Computed values

Formula  Space group  Case  Functional  Result  experiment
hexagonal ordered Ta0.5Nb0.5C  P-6m2  constrained to the TaNbN2 lattice  r2SCAN  computed E_g 0.00 eV  -
alpha-ZrSi  Pnma  +3% biaxial strain in the (001) plane  PBEsol  unit-cell edge length a 7.153 angstrom; unit-cell edge length b 3.885 angstrom; lattice constant c 5.199 angstrom; mass density 5.485 g/cm3; average nearest-neighbor distance 2.615 angstrom; minimum first-shell distance around Si 2.504 angstrom  ZrSi (Pnma): a = 6.993, b = 3.784, c = 5.3 Å (powder, Debye-Scherrer XRD, on the paper's own axes); unstrained ZrSi (B27 orthorhombic, Pnma): density = 5.56 g/cm³
Li8HfO6  R-3  at 9 GPa  PBEsol  computed E_g 5.63 eV  -
orthorhombic KMn2F6  Imma  -  PBE+U  largest on-site spin moment 4.600 μ_B  -
rhombohedral InGaO3  R32  ε_biax = +3% in the (10-10) plane  PBEsol  volume per atom 11.6 A^3/atom  unstrained InGaO3 (P63/mmc): volume = 11.42 Å³/atom (diffraction)
orthorhombic ordered Ge0.25Si0.75O2  Immm  ε_biax = +1.5% in the (001) plane  rigid-ion Morse (force field)  volume per atom 8.8 A^3/atom  -
rhombohedral TiNiSi4  R-3m  -  PBEsol  formation enthalpy -0.43 eV/atom  -
tetragonal Hf4Zr3C3N4  I4mm  -  PBE  unit-cell edge length a 3.259 angstrom; lattice constant c 32.30 angstrom; mass density 10.45 g/cm3; average nearest-neighbor distance 2.287 angstrom  -
2H-copper(I) gallium oxide  -  -  PET-MAD-S 1.6 (machine-learned potential)  volume per atom 10.9 A^3/atom  CuGaO2 (R-3m): volume = 11.32 Å³/atom (diffraction)
tetragonal ordered Ga0.8Al0.2N  I-4m2  ε_biax = -1.5% in the (100) plane  PBEsol  volume per atom 11.1 A^3/atom  -
rhombohedral LaYAl2O6  R32  -  vdW-DF-cx  m_e* 1.21 mₑ  -
ZrW3Si8  Amm2  -  r2SCAN  density of states within about 0.4 eV of the Fermi energy 0.398 states/eV per atom  -
tetragonal Fe4AsPCl2  P4mm  ε_biax = +3% in the (001) plane  PBE+D3(BJ)  net magnetic moment μ 1.14 Bohr magnetons per atom  -
rhombohedral AuCu3OS  R3m  constrained to the AgCu3OS lattice  PBE  Voigt–Reuss–Hill shear modulus 12.19 GPa; E_VRH 34.11 GPa; stiffness matrix element C11 67.16 GPa; stiffness matrix element C12 40.36 GPa; stiffness matrix element C13 65.32 GPa; stiffness matrix element C33 101.8 GPa  -
orthorhombic Ta2NbSi6  C222  -  PBE  volume per atom 14.7 A^3/atom  -
trigonal Ge2As2Te5  P-3m1  ε_biax = +0.8% in the (0001) plane  rev-vdW-DF2  unit-cell edge length a 4.183 angstrom; lattice constant c 16.53 angstrom; mass density 6.185 g/cm3; average nearest-neighbor distance 2.925 angstrom; minimum first-shell distance around As 2.867 angstrom; longest center-to-vertex distance in the As coordination polyhedron 3.037 angstrom  unstrained Ge2As2Te5 (trigonal, P-3m1): a = 4.084, c = 17.01 Å, density = 6.3 g/cm³ (X-ray density)